First-principles data

TiW (space group Cmmm), -0.8% biaxial strain in the (010) plane
functional: EAM (force field)
average volume per atom: 16.6 Å3/atom

tungsten triselenide (WSe3) (space group Pm-3m, #221)
functional: PET-MAD-S 1.6 (machine-learned potential)
average volume per atom: 29.2 Å3/atom

InGaAsBi (space group Pmm2, #25), +2.4% equibiaxial strain in (100)
functional: DFT-PBE
average volume per atom: 32.3 Å3/atom

K2MoAgBr6 (space group Fm-3m, #225)
functional: DFT-PBEsol
average volume per atom: 30.1 Å3/atom

Ba2TiSi2O8 (space group P4bm)
functional: rigid-ion Morse (force field)
average volume per atom: 14.7 Å3/atom
experiment: volume = 14.54 Å³/atom (diffraction)

In3GaS6 (space group R3, #146), +3% equibiaxial strain in (0001)
functional: revTPSS
average volume per atom: 22.0 Å3/atom

Mo2CoNi2 (space group I4mm, #107)
functional: DFT-PBEsol
average volume per atom: 12.3 Å3/atom

ScOs2 (space group P63/mmc), +0.5% uniaxial strain along [1-100]
functional: PET-OMat-S (machine-learned potential)
average volume per atom: 16.9 Å3/atom

MnFeCoNi (space group Pmm2), +0.8% biaxial strain in the (001) plane
functional: PET-OMat-S (machine-learned potential)
average volume per atom: 10.9 Å3/atom

CdCl2 (space group R-3m)
functional: vdW-DF-cx
average volume per atom: 24.9 Å3/atom
experiment: volume = 24.94 Å³/atom (diffraction)

InAlPAs (space group Pmm2, #25), -3% equibiaxial strain in (001)
functional: PET-OMat-S (machine-learned potential)
average volume per atom: 24.1 Å3/atom

Ba2TiMoO6 (space group P4/mmm, #123), -1.2% [110] uniaxial strain
functional: DFT-PBEsol
average volume per atom: 12.7 Å3/atom

HfZrVN3 (space group P-3m1, #164)
functional: MACE-MPA-0 (machine-learned potential)
average volume per atom: 10.9 Å3/atom

Sc2AlN3 (space group I4/mmm)
functional: DFT-PBE
average volume per atom: 10.6 Å3/atom

BiRuO3 (space group R3c)
functional: DFT-PBE
average volume per atom: 12.4 Å3/atom

Zr3S4 (space group Cmmm, #65), +3% equibiaxial strain in (100)
functional: DFT (LDA)
average volume per atom: 19.0 Å3/atom

Ge2ZrTiO8 (space group P2)
functional: rigid-ion Morse (force field)
average volume per atom: 11.5 Å3/atom

TaNbS5 (space group I4mm, #107)
functional: DFT-PBE
average volume per atom: 34.5 Å3/atom

Mg6SSe5 (space group P3m1, #156)
functional: AM05
average volume per atom: 26.3 Å3/atom

KAlSTe (space group Pmm2, #25)
functional: DFT-r2SCAN
average volume per atom: 32.2 Å3/atom

cubic double perovskite ScBa2TaO6, 100% unlike-species pairs, P4/mmm ordering
functional: DFT-r2SCAN
average volume per atom: 14.0 Å3/atom

NiAl2 (space group Immm, #71)
functional: DFT-PBE
average volume per atom: 13.5 Å3/atom

Ba2ZrTiO6 (space group P4/mmm, #123), +0.5% equibiaxial strain in (100)
functional: PET-MAD-S 1.6 (machine-learned potential)
average volume per atom: 13.9 Å3/atom

BST50 (BaSrTi2O6) (space group Fm-3m, #225)
functional: DFT (LDA)
average volume per atom: 11.8 Å3/atom